Calculated properties

1. GeSb2Te4, free-standing 2D crystal: DFT-LDA (remark: doubtful) ionisation energy 4.7 eV
2. NaLaAg2Zn2 (Cm, no. 8), +1.6% uniaxial strain along [010]: GGA-PBEsol a-axis lattice constant 10.34 angstrom, cell parameter along the b axis 4.738 angstrom, unit cell dimension c 7.233 angstrom, calculated density 6.572 g/cc, mean nearest-neighbor separation 2.762 angstrom, shortest La–neighbor distance in the first coordination shell 3.069 angstrom
3. PtTe2 (P-3m1, no. 164), +2% biaxial strain in the (10-10) plane, other dimensions held: rev-vdW-DF2 N(E) within ~0.2 eV of E_F 0.418 states/eV per atom, elastic strain energy 7.897 meV atom⁻¹, half-trace of the in-plane stress tensor (compression negative) 2.255 GPa
4. W2NbC3 (P-3m1, no. 164), on the lattice of Ta2NbC3: r2SCAN+D3(BJ) density of states at the Fermi level 0.433 states/eV per atom
5. VNbO4 (Cmmm), +2.4% biaxial strain in the (001) plane: MACE-MPA-0 (machine-learned potential) mean atomic volume 12 Å³ per atom
6. MnPtSb (F-43m): DFT-LDA magnetization M 1.3 μ_B/atom; vs experiment: saturation moment per atom 1.33 μB (C1_b half-Heusler)
7. AuAsP2O7 (C2, no. 5): GGA-PBEsol ΔE_f -1.5 eV/atom
8. Nb: r²SCAN mean atomic volume 18 Å³ per atom; vs experiment: volume 18.56 Å³/atom (diffraction)
9. Sn3C2Ge (P6_3mc, no. 186), +3% biaxial strain in the (11-20) plane: PET-OMAD-S (machine-learned potential) mean atomic volume 20 Å³ per atom
10. Gd2Re2O7Br2 (C2/m, no. 12): PBE+U mean atomic volume 15 Å³ per atom
11. Pb3ZrTi2O9 (Pm, no. 6): GGA-PBE mean atomic volume 14 Å³ per atom
12. Sb2Sr2CaFe2O8 (I4/mmm, no. 139): PBE+D3(BJ) mean atomic volume 14 Å³ per atom
13. rhombohedral Al4C3, +4.5% biaxial strain in the (11-20) plane: GGA-PBEsol a-axis lattice constant 3.436 angstrom, unit cell dimension c 26.11 angstrom, calculated density 2.778 g/cc, mean nearest-neighbor separation 2.007 angstrom, shortest C–neighbor distance in the first coordination shell 1.978 angstrom, longest C–neighbour distance in the first coordination sphere 2.312 angstrom; vs experiment: unstrained Al4C3 (D71, R-3m): density 2.95 g/cm³; unstrained Al4C3 (rhombohedral, R-3m): a = 3.325, c = 24.94 Å
14. CdZnW2O8 (P2, no. 3): HSE06@PBE calculated band gap 4.7 eV
15. PtCo2Pd5 (Pm, no. 6): EAM (force field) bulk elastic modulus 208 GPa
16. TiZrSe2Te2, free-standing 2D crystal, on the lattice of HfZrSe2Te2: GGA-PBE (remark: doubtful) N(E) within ~0.2 eV of E_F 0.225 states/eV per atom